Calculated properties

Co2MnZr3O [Fd-3m] was studied in r2SCAN, where its calculated band gap equals 0.0 eV.

BiAcOTeS [P4/nmm] was studied in vdW-DF3-opt2, where its formation energy equals -1.8 eV/atom.

Within r2SCAN+U, VTaO4 [I41md] is found to have a density of 7.38 g/cm³.

Rh3SbTe5 [P212121] was studied in r2SCAN+rVV10, where its volume equals 22 Å³/atom.

YVO4 [P21/c] was studied in r2SCAN, where its calculated least direct gap equals 3.73 eV. Measurements on YVO4 (I41/amd) find a band gap of 3.78 eV (optical absorption).

Within r2SCAN, Al6Fe3MoSi2 [C222] is found to have a density of 5.12 g/cm³, an energy above competing phases of 60 meV/atom and a cohesive energy of 4.46 eV/atom.

WTaNaN4 [Pm] was studied in r2SCAN, where its volume equals 13 Å³/atom.

Ti2RhCu2Ge2Si2 [Cmce] was studied in r2SCAN, where its formation energy equals -0.4 eV/atom.

Within r2SCAN+rVV10, Zn [I4/mmm] is found to have a volume of 14 Å³/atom. Experimentally, Zn (P63/mmc) has a volume of 15.21 Å³/atom (diffraction).

The (011) surface of C26H26O2N10S14 [P-1] was studied in r2SCAN+D4, where its ionization energy equals 4.2 eV.

Within r2SCAN, the (001) facet of Cr3Sc2S12 [C2/m] (remark: may be polar) is found to have a surface energy of 0.3 J/m2.

Within r2SCAN, InOsO4 [P-421m] is found to have a largest atomic moment of 1.16 μB, a magnetisation of 0.00 T and a lead of parallel spins over the best other order of -194 meV per magnetic atom.

Within r2SCAN, Ti4RhN3 [I4mm] is found to have a calculated band gap of 0.0 eV.

Be2Co3V [Cmcm] was studied in r2SCAN, where its net magnetic moment equals 0.0 μB/atom.

MnTi3C4 [Pm-3m] was studied in r2SCAN (remark: the magnetic order is undecided), where its largest atomic moment equals 2.68 μB, its magnetisation equals 0.44 T, its size of the spin polarisation at Fermi level equals 13 % and its lead of parallel spins over the best other order equals 2 meV per magnetic atom.

Within r2SCAN, the (100) surface of PdTiO4 [I-4m2] is found to have an ionization energy of 6.8 eV.

Within r2SCAN, Fe6CdAg4Cs2F26 [C2/m] is found to have a gain of the lowest order found, collinear or not, over the try's own of 11.0 meV per magnetic atom, a gain of a non-collinear order with the crystal held of 10.1 meV per magnetic atom, a gain of a non-collinear order over the lowest collinear one of 11.0 meV per magnetic atom, a gain of a non-coplanar order over the lowest flat or collinear one of 0.0 meV per magnetic atom and a lead of the lowest order, collinear or not, over parallel spins of 89 meV per magnetic atom.

Bi2Sr4Te [I-42d] was studied in optB86b-vdW, where its net magnetic moment equals 0.0 μB/atom.

Within r2SCAN+U, Cu2CdO4 [Fd-3m] is found to have a bulk modulus of 164 GPa.

Within r2SCAN+rVV10, Fe2CuO2F4 [P42/mnm] is found to have a density of 4.85 g/cm³, an energy above competing phases of 45 meV/atom and a cohesive energy of 4.60 eV/atom.

ZrTa2C2 [P3m1] (no spin) was studied in r2SCAN, where its volume equals 14 Å³/atom.

Nb5O7 [Pmm2] was studied in r2SCAN, where its formation energy equals -2.4 eV/atom.

GeIrO4 [Cmmm] was studied in r2SCAN, where its formation energy equals -1.3 eV/atom.

VSr5Sb4 [R3] was studied in r2SCAN, where its volume equals 33 Å³/atom.

MnUO4 [Imma] was studied in r2SCAN+U, where its shear modulus equals 53 GPa and its Young's modulus equals 134 GPa.

Within r2SCAN, Pd2TaGe3 [Pnma] is found to have a net magnetic moment of 0.0 μB/atom.

ScF3 [P6322] was studied in HSE06, where its calculated least direct gap equals 9.13 eV.

Zn2Cu3O5 [C2] was studied in r2SCAN (remark: the magnetic order is undecided), where its largest atomic moment equals 0.60 μB, its magnetisation equals 0.10 T and its lead of parallel spins over the best other order equals -51 meV per magnetic atom.

Within r2SCAN, AlBe2CN [P3m1] is found to have a net magnetic moment of 0.0 μB/atom.

UZnCaO5 [C2/c] was studied in r2SCAN, where its density equals 6.04 g/cm³, its energy above competing phases equals 109 meV/atom and its cohesive energy equals 5.81 eV/atom.

Within r2SCAN, Hf2ZnO5 [Cc] is found to have a shear modulus of 67 GPa and a Young's modulus of 175 GPa.

Within r2SCAN+U+rVV10, CrBiGeO5 [Pbam] is found to have a formation energy of -1.9 eV/atom.